Task: estimate the DFT-HSE06 result for BaMgAg2Te2F2 [P4mm].
Answer: calculated band gap Eg 0.89 eV

Q: What does DD-r2SCANH+SOC give for F₂LaLu₃N₂Se₂ [Cm] (under biaxial strain of +0.5% in the (010) plane)?
A: The calculated lowest direct bandgap is 3.214 eV.

Q: What does DFT-r2SCAN give for O₃SiZn [R32]?
A: The V/N is 8.8 Å^3/atom.
As measured, O3SiZn (C2/c) has a volume of 11.05 Å³/atom (diffraction).

Q: What does DFT-HSE06 give for wurtzite MgSe [P6₃mc] (ε_biax = +1.5% in the (11-20) plane, all other strains zero)?
A: The calculated lowest direct bandgap is 3.527 eV.
In experiments on unstrained MgSe (zincblende, F-43m), the band gap is 4.0 eV.

Task: estimate the DFT-r2SCAN result for GaLa₂Si [Pmc2₁].
Answer: formation energy -0.76 eV atom⁻¹

Q: What does DFT-r2SCAN give for GeN₂Zn [I-42d]?
A: The hole effective mass (harmonic mean over directions) is 0.446 m_0.

Task: estimate the mTASK result for AgGaGeO₄ [I-4].
Answer: electron effective mass m* 0.37 m_0

Q: What does SCAN+rVV10 give for AsF₅Tl₂ [I4mm]?
A: The formation energy is -2.06 eV atom⁻¹.